Formula, Symmetry, System, observed, Method, Remark, Result
tungsten molybdenum oxide (WMoO6), "P4/mmm, No. 123", -, -, DFT (PBEsol), doubtful, density of states within about 0.2 eV of the Fermi level 0.087 states/eV per atom
lutetium niobium selenide (LuNbSe4), "P-6m2, No. 187", "+1% biaxial strain parallel to (0001), zero out-of-plane strain", -, PBE+D3(BJ), -, "density of states within about 0.2 eV of the Fermi level 1.115 states/eV per atom; energy relative to the unstrained cell 2.225 meV/atom; mean in-plane stress, positive in tension 1.294 GPa"
chromium zirconium nitride (CrZrN2), "P4/mmm, No. 123", -, -, LDA (VWN), -, density of states within about 0.2 eV of the Fermi level 0.387 states/eV per atom; mean Fermi velocity 5.344 10⁵ m/s; spin polarisation near the Fermi level 21.80 %; largest spin moment on one atom 2.542 μB
Pd2SiGe, "P2_1, No. 4", -, -, DFT (PBE), -, density of states within about 0.2 eV of the Fermi level 0.306 states/eV per atom
W3Mo3B2P2, "Amm2, No. 38", -, -, DFT (PBEsol), -, density of states within about 0.2 eV of the Fermi level 0.546 states/eV per atom
YPdSn intermetallic, "F-43m, No. 216", -, -, r²SCAN+rVV10, -, density of states within about 0.2 eV of the Fermi level 1.014 states/eV per atom; mean Fermi velocity 3.195 10⁵ m/s
AgCu4NiSn2 intermetallic, "Pm, No. 6", "+1.6% biaxial strain parallel to (010), zero out-of-plane strain", -, DFT (r2SCAN), -, "density of states within about 0.2 eV of the Fermi level 0.339 states/eV per atom; energy relative to the unstrained cell 5.083 meV/atom; mean in-plane stress, positive in tension 3.679 GPa"
tungsten niobium oxide (WNbO4), "Cmmm, No. 65", -1.5% [010] uniaxial strain, -, DFT (PBEsol), -, "density of states within about 0.2 eV of the Fermi level 0.477 states/eV per atom; energy relative to the unstrained cell 4.443 meV/atom; uniaxial stress, positive in tension -8.139 GPa"
CsCl-type NiAl, -, -, -, MS2, -, density of states within about 0.2 eV of the Fermi level 0.410 states/eV per atom; mean Fermi velocity 7.062 10⁵ m/s
Nb2CSi, Pmmn, -, -, LAK, -, density of states within about 0.2 eV of the Fermi level 0.489 states/eV per atom
Li2PbIn intermetallic, "Fm-3m, No. 225", -, -, r²SCAN+rVV10, doubtful, density of states within about 0.2 eV of the Fermi level 0.340 states/eV per atom; mean Fermi velocity 11.48 10⁵ m/s
CoMg, P-6m2, -, -, DFT (PBE), -, density of states within about 0.2 eV of the Fermi level 1.266 states/eV per atom; mean Fermi velocity 2.471 10⁵ m/s; spin polarisation near the Fermi level -64.98 %; largest spin moment on one atom 1.429 μB
AuSn4 intermetallic, "Ccce, No. 68", same cell size and shape as NiSn4, -, DFT (PBEsol), doubtful, density of states within about 0.2 eV of the Fermi level 0.388 states/eV per atom
In3Sn intermetallic, "Cmmm, No. 65", "(010) biaxial strain, ε = +1.5%", -, DFT (PBE), -, "density of states within about 0.2 eV of the Fermi level 0.484 states/eV per atom; energy relative to the unstrained cell 2.504 meV/atom; mean in-plane stress, positive in tension 0.870 GPa"
CoPt intermetallic, "Pm-3m, No. 221", P = 6 GPa, "CoPt (P4/mmm) at ambient pressure: ordered moment = 1.7 μB (powder, for Co, neutron diffraction)", revPBE, -, density of states within about 0.2 eV of the Fermi level 1.648 states/eV per atom; mean Fermi velocity 2.418 10⁵ m/s; spin polarisation near the Fermi level -87.53 %; largest spin moment on one atom 1.976 μB
magnesium copper oxide (Mg3Cu2O5), "Immm, No. 71", -, -, PBEsol+D3(BJ)+U, -, density of states within about 0.2 eV of the Fermi level 0.465 states/eV per atom; spin polarisation near the Fermi level -100 %; largest spin moment on one atom 0.556 μB
GaAlNAs, "P3m1, No. 156", -, -, revPBE+D3, -, density of states within about 0.2 eV of the Fermi level 0.100 states/eV per atom
CoNiCu intermetallic, "Cm, No. 8", "-3% uniaxial deformation along [010], cell otherwise fixed", -, DFT (PBEsol), -, "density of states within about 0.2 eV of the Fermi level 1.067 states/eV per atom; spin polarisation near the Fermi level -68.52 %; largest spin moment on one atom 1.603 μB; uniaxial stress, positive in tension -11.86 GPa"
niobium tungsten sulfide (NbWS4), "P-6m2, No. 187", "(0001) biaxial strain, ε = +0.5%", -, LAK, -, density of states within about 0.2 eV of the Fermi level 0.427 states/eV per atom
iron boride (Fe2B), "I4/mcm, No. 140", -, "ordered moment = 1.9 μB (tetragonal CuAl2-type, for Fe)", LAK, -, density of states within about 0.2 eV of the Fermi level 0.411 states/eV per atom; spin polarisation near the Fermi level -53.08 %; largest spin moment on one atom 2.476 μB
HfTiN2, P-6m2, "-3% biaxial strain in the (10-10) plane, other dimensions held", -, DFT (PBE), -, density of states within about 0.2 eV of the Fermi level 0.628 states/eV per atom; spin polarisation near the Fermi level 10.16 %; largest spin moment on one atom 0.347 μB
PdAg2Cu3Sn2 intermetallic, "Pm, No. 6", -2.4% [100] uniaxial strain, -, TPSS, -, density of states within about 0.2 eV of the Fermi level 0.322 states/eV per atom
PtCoGeSi, Pmc21, -, -, DFT (PBE), -, density of states within about 0.2 eV of the Fermi level 0.246 states/eV per atom
fcc In, -, -, "In (A6, I4/mmm): shear modulus = 3.68 GPa; In (I4/mmm): Young's modulus = 11 GPa (293 K)", DFT (PBE), -, density of states within about 0.2 eV of the Fermi level 0.476 states/eV per atom; mean Fermi velocity 13.84 10⁵ m/s; shear modulus (Hill average) 2.96 GPa; Young's modulus (Hill average) 8.65 GPa; elastic constant C11 36.50 GPa; elastic constant C12 35.86 GPa
beta′-AuZn, -, -, -, DFT (PBE), -, density of states within about 0.2 eV of the Fermi level 0.233 states/eV per atom; mean Fermi velocity 15.60 10⁵ m/s
TaSi2CGe2, "P3m1, No. 156", -, -, AM05, -, density of states within about 0.2 eV of the Fermi level 0.352 states/eV per atom
zinc-blende SnGe, -, +1% [111] uniaxial strain, -, RPBE, -, density of states within about 0.2 eV of the Fermi level 0.049 states/eV per atom
hafnium zirconium vanadium nitride (HfZrVN3), "Imm2, No. 44", "(001) biaxial strain, ε = +1%", -, DFT (PBE), -, density of states within about 0.2 eV of the Fermi level 0.420 states/eV per atom; spin polarisation near the Fermi level 24.09 %; largest spin moment on one atom 1.464 μB
platinum palladium silicide (PtPdSi2), "Pmn2_1, No. 31", -1.2% [100] uniaxial strain, -, DFT (r2SCAN), -, density of states within about 0.2 eV of the Fermi level 0.222 states/eV per atom
titanium tantalum niobium nitride (TiTaNbN3), "P3m1, No. 156", P = 20 GPa, -, DFT (r2SCAN), -, density of states within about 0.2 eV of the Fermi level 0.370 states/eV per atom
niobium tantalum boride (NbTaB2), "P4/mmm, No. 123", -, -, DFT (PBEsol), -, density of states within about 0.2 eV of the Fermi level 0.206 states/eV per atom; mean Fermi velocity 5.435 10⁵ m/s
ZrAs, Fm-3m, -, -, DFT (r2SCAN), -, density of states within about 0.2 eV of the Fermi level 0.477 states/eV per atom; mean Fermi velocity 7.673 10⁵ m/s